Computed values

formula	space group	case	theory	remark	result	lab value
Nb2ZrHfSi8	Imm2	-	PBE	doubtful: it includes the strain energy of another functional's geometry	formation energy -0.5 eV per atom	-
Sn2CaSrO6	Imm2	-	LDA	-	volume 13 Å³ per atom	-
ordered Hf0.75Zr0.25O2	C2/c	-	SCAN	doubtful: it includes the strain energy of another functional's geometry	formation energy -3.9 eV per atom	-
NiAs-type chromium monotelluride	P6_3/mmc	-	PBEsol	-	magnetic moment 1.9 μB per atom	saturation moment per atom = 1.25 μB (0 K)
ZrCo2	Fd-3m	+0.5% biaxial strain in the (001) plane	PBEsol	-	calculated band gap 0.0 eV	-
InScYN3	Cm	+1.5% shear deformation between [001] and [010]	r2SCAN	-	mean distance to the nearest neighbour 2.287 Å; shortest distance from Sc to its first shell of neighbours 2.226 Å; longest distance from Sc to its first shell of neighbours 2.441 Å	-
tetragonal ZrOS	P4/nmm	-1.5% biaxial strain in the (001) plane	PBE	-	lowest optical phonon at the zone centre (negative if imaginary) 164.4 cm⁻¹	-
TaAlCr2Se6	R3	-	PBEsol	-	formation energy -0.6 eV per atom	-
Hf2LaKO6	Pmm2	-	MACE-MPA-0 (machine-learned potential)	-	shear modulus (Hill average) 78.36 GPa; Young's modulus (Hill average) 199.1 GPa; Poisson's ratio (Hill average) 0.270; longitudinal speed of sound in a polycrystal 5.793 km/s; transverse speed of sound in a polycrystal 3.250 km/s; elastic Debye temperature 445.5 K	-
Zn2Ag2LaNa	Cm	+1.6% [010] uniaxial strain	PBE	-	volume 23 Å³ per atom	-
Sn2CGe	R3m	-	PET-OMAD-S (machine-learned potential)	-	formation energy 0.6 eV per atom	-
chalcopyrite lithium indium sulfide	-	-	PET-OMat-S+D3(BJ) (machine-learned potential)	-	bulk modulus 42 GPa	-
Fe2CoPtNi4	Pmmm	-	PBEsol	-	density of states within about 0.2 eV of the Fermi level 0.646 states/eV per atom; spin polarisation near the Fermi level -46.62 %; largest spin moment on one atom 2.831 μB	-
PbSnSTe	R3m	-	PBE	-	elastic constant C11 65.06 GPa; elastic constant C12 28.36 GPa; elastic constant C13 21.79 GPa; elastic constant C33 38.34 GPa; elastic constant C44 -1.95 GPa	-
fluorite-type LaH2	Fm-3m	+0.75% uniaxial strain along [001]	PET-OMAD-S (machine-learned potential)	-	energy relative to the unstrained cell -0.221 meV/atom; uniaxial stress, positive in tension -0.602 GPa	-
BAl3As4	Amm2	Pm order	PBEsol	-	energy relative to the Amm2 order 0.001 meV/atom	-
ramsdellite manganese dioxide	-	-	PBE+U	-	largest spin moment on one atom 2.877 μB	MnO2 (rutile, P42/mnm): ordered moment = 2.34 μB (for Mn, neutron scattering)
SnGe3O8	C2/m	+1% biaxial strain in the (001) plane	PBE	-	longest distance from O to its first shell of neighbours 2.081 Å; strain normal to the (001) plane -1.110 %	-
HgCdBa2Te4	Pmn2_1	-	PBEsol	-	density 6.231 g/cm³; mean distance to the nearest neighbour 2.937 Å; lattice constant a 4.608 Å; lattice constant b 8.325 Å; lattice constant c 15.26 Å; mean distance from the Te site to its first shell of neighbours 2.778 Å	-
Ti2InC	P63/mmc	-	CHGNet 0.3.0 (machine-learned potential)	-	lowest optical phonon at the zone centre (negative if imaginary) 42.36 cm⁻¹	-
Ga2NAs	Cm	-	LDA	-	calculated band gap 0.0 eV	-
TiSnS2Se2	P3m1	-	B3LYP	doubtful: the step to a band edge, which was taken from another method's bands, may not hold here	calculated band gap 1.2 eV	-
Sn3HfS8	-	two-dimensional crystal, ε_biax = -1% in plane	LDA	-	energy relative to the unstrained cell 2.266 meV/atom; mean in-plane stress, positive in tension -0.981 N/m	-
InBN2	P3m1	-	PBEsol	doubtful: the cell is unstable against strain in DFT	elastic constant C11 -1516 GPa; elastic constant C12 1881 GPa; elastic constant C13 111.3 GPa; elastic constant C33 576.2 GPa; elastic constant C44 24.34 GPa	-